DFT results

When Ag2MoO4 (Fd-3m) is measured, a = 9.279 Å (cubic). According to rVV10, Ag2MoO4 in Fd-3m has a lattice parameter along the a axis of 9.392 Å.

When Li2IrO3 (C2/m) is measured, a = 5.17, b = 8.937, c = 5.123 Å (powder XRD, on the paper's own axes). At the vdW-DF2 level, α-lithium iridate in C2/m, No. 12 shows a lattice parameter along the a axis of 5.451 Å, a lattice constant b of 8.660 Å, a c of 5.328 Å and a lattice parameter β of 111.50 deg.

In experiments on CaV2O6 (C2/m), a = 10.063, b = 3.674, c = 7.04 Å (powder, synchrotron X-ray diffraction, on the paper's own axes). At the DFT-PBEsol level, calcium metavanadate in C2/m, No. 12 shows a lattice parameter along the a axis of 10.460 Å, a lattice constant b of 3.616 Å, a c of 7.165 Å and a lattice parameter β of 101.85 deg.

In experiments on EuS (Fm-3m), a = 5.969 Å (rock salt (NaCl type), ceramic, powder X-ray diffraction). At the r2SCAN+rVV10 level, rock-salt europium sulphide shows a lattice parameter along the a axis of 5.835 Å.

Experimentally, LiPd2Ge (Fm-3m) has a = 6.008 Å (Heusler L21, 300 K, powder XRD). According to AM05, full-Heusler LiPd2Ge has a lattice parameter along the a axis of 5.981 Å.

When FeBO3 (R-3c) is measured, a = 4.626, c = 14.496 Å (calcite structure). According to r2SCAN+U, calcite-type iron(III) borate has a lattice parameter along the a axis of 4.633 Å and a c of 14.535 Å.

Experiment gives B1 Li2 Pd3 (P4332) a = 6.7 Å (polycrystal, electron diffraction). According to BLYP, B1 Li2 Pd3 in P4332, No. 212 has a lattice parameter along the a axis of 6.922 Å.

Experiment gives GdFe2 (Fd-3m) a = 7.43 Å (MgCu2 type, powder, X-ray diffraction). According to r2SCANh, C15 GdFe2 in Fd-3m has a lattice parameter along the a axis of 7.485 Å.